Calculations on Mg6TaO8 (space group Cmme) (gap: G0W0, wavelength: 589, thickness: 500) with G0W0 from r²SCAN yield a calculated G₀W₀ quasiparticle gap to which the spectrum is aligned of 2.42 eV and a one-shot GW band gap of 2.42 eV.
With HSE06 hybrid DFT, we obtain for Ga₂OF₄ (space group P2₁/c) a calculated E_g^dir of 5.04 eV.
With r2SCAN meta-GGA, we obtain for Ti2CH2 (space group P3m1) a ρ_ph(300 K) along the best-conducting direction (r2SCAN, SOC-corrected where applicable) of 16.56 uOhm cm.
With r2SCAN meta-GGA, we obtain for the (10-2) surface of In8Sn2O15 (space group C2/c) a workfunction of 3.85 eV.
Calculations on Ti₃AuN (space group Pm3̄m) with GGA-PBEsol yield a shear modulus of 76 GPa and a Young's modulus (Y) of 202 GPa.
With r²SCAN+rVV10, we obtain for Cs₄Pb₃Ge (space group P4̄3n) a ρ of 5.46 g/cm^3, an E_hull (compound itself excluded from the hull) of 14 meV/atom and an energy of cohesion of 2.44 eV/atom.
Calculations on VFe2Al3 (space group P-3m1) with r2SCAN meta-GGA yield a ρ of 5.13 g/cm^3, an E_hull (compound itself excluded from the hull) of 87 meV/atom, an energy of cohesion of 4.33 eV/atom and an electronic DOS g(E_F) of 0.38 per eV per atom.
Calculations on Ba₆Sn₂NBr (space group P2₁/c) with HSEsol yield a cell volume per atom of 37.9 Å3/atom.
With r2SCAN meta-GGA, we obtain for calcium arsenate (space group P2₁/c) a cell volume per atom of 14.1 Å3/atom.
With r2SCAN meta-GGA, we obtain for ordered ZnSiAs₀.₅P₁.₅ (space group C2) a magnetization M of 0.00 μB per atom.
Calculations on Ca₂H₂Te (space group I4/mmm) with HSE06 hybrid DFT yield a calculated E_g^dir of 2.56 eV.
With r²SCAN+rVV10, we obtain for ordered YSe₀.₇₅S₀.₂₅ (space group Pm3̄m) a cell volume per atom of 23.0 Å3/atom.
With r²SCAN+rVV10, we obtain for ordered Cs₀.₅K₀.₅I (space group R3̄m) a mean refractive index change per unit pressure of 39.08 10⁻³ per GPa, a max. stress optical coefficient (SOC) of 25.2 per TPa, a max. AOFM for longitudinal acoustic waves of 35.17 10⁻¹⁵ s³/kg and a highest value of the Brillouin figure n⁷p²/(ρv) of 271.7 10⁻⁹ m² s/kg.
Calculations on monoclinic Lu2O3 (space group C2/m) with r2SCAN meta-GGA yield a magnetization M of 0.00 μB per atom.
Calculations on KNiO₂ (space group P1̄) (temperature: 300) with Boltzmann equation in the hybrid HSE06 yield an average phonon linewidth-to-frequency ratio at 300 K from the Boltzmann transport equation with HSE06 of 1.81 % and a fractional contribution of the wave-like channel to κ_ph at T = 300 K (BTE, HSE06 force constants) of 16.75 %.
With HSE06 hybrid DFT, we obtain for Zn2Mo3O8 (space group P63mc) a calculated band gap of 2.93 eV. In the lab, it shows a band gap of 1.75 eV (polar hexagonal A2Mo3O8 (kamiokite type), single crystal, optical transmittance).
With r2SCAN meta-GGA, we obtain for La₃Sc₃Sb₅Te (space group P3m1) a shear modulus of 34 GPa and a Young's modulus (Y) of 87 GPa.
With G0W0 from r²SCAN, we obtain for hP6-tungsten diboride a hot-electron lifetime at 2 eV (G0W0) of 13.5 fs, a hot-electron inelastic mean free path at 2 eV calculated with G0W0 of 10.5 nm, a hot-electron inelastic mean free path at 5 eV calculated with G0W0 of 1.9 nm, a hot-hole lifetime at 2 eV (G0W0) of 11.8 fs and a hole λ_inel (2 eV, G₀W₀) of 5.7 nm.
With HSE06 hybrid DFT, we obtain for ordered CdTe₀.₇₅S₀.₂₅ (space group R3m) (carriers: both) a smallest HSE06-calculated vertical energy distance from the hole band to the next band near the VB edge of 0.21 eV and a larger of the average electron and hole effective masses in HSE06 of 0.33 m₀.
With G0W0 with spin-orbit coupling, we obtain for Zn2P2Se6 (space group R-3) a calculated band gap of 2.45 eV.
Calculations on MnAlB (space group Cmcm) with r²SCAN, with independent particles yield a thin-film extinction coefficient (k) at λ = 193 nm of 2.44, a n_film(193 nm) of 1.65 and a film thickness required to reach an optical density of 3 at 193 nm of 44 nm.
With r²SCAN+rVV10, we obtain for CaNiGa₂ (space group Cmcm) a ΔE_f of -0.53 eV/atom.
With r2SCAN meta-GGA, we obtain for InZrSe3 (space group R-3) a cell volume per atom of 31.1 Å3/atom.
Calculations on Ti6O (space group P-31c) with r2SCAN meta-GGA yield a shear modulus of 30 GPa and a Young's modulus (Y) of 84 GPa.
Calculations on MgW₂C₃ (space group P6₃/mmc) with r²SCAN with the coupling to phonons yield a linear specific heat coefficient at the r2SCAN level of 12.16 mJ/(mol K²).
With HSE06 with spin-orbit coupling where it matters, at 300 K, we obtain for TlBa₂NbO₆ (space group R3̄) (carriers: electrons) a HSE06 electron DOS mass of 0.74 m₀.
Calculations on Ge₂W₃O₁₃ (space group P1) with r2SCAN meta-GGA yield a bulk elastic modulus of 42 GPa.
Calculations on LiSi₂P₃ (space group Cmc2₁) with HSE06 hybrid DFT yield a magnetization M of 0.00 μB per atom.
With r²SCAN+U, we obtain for the (110) surface of Ba8Fe7GaSi4O28 (space group P1) a surface energy per unit area of 0.78 J/m².
Calculations on CrTi2V2O8 (space group P1) with r²SCAN+U yield a shear modulus of 100 GPa and a Young's modulus (Y) of 260 GPa.
Calculations on V9CON7 (space group P-6m2) with r2SCAN meta-GGA yield a cell volume per atom of 8.6 Å3/atom.
Calculations on ordered K₀.₁₂₅Na₀.₃₇₅Li₀.₅O (space group P3̄m1) with r2SCAN meta-GGA yield a shear modulus of 40 GPa and a Young's modulus (Y) of 100 GPa.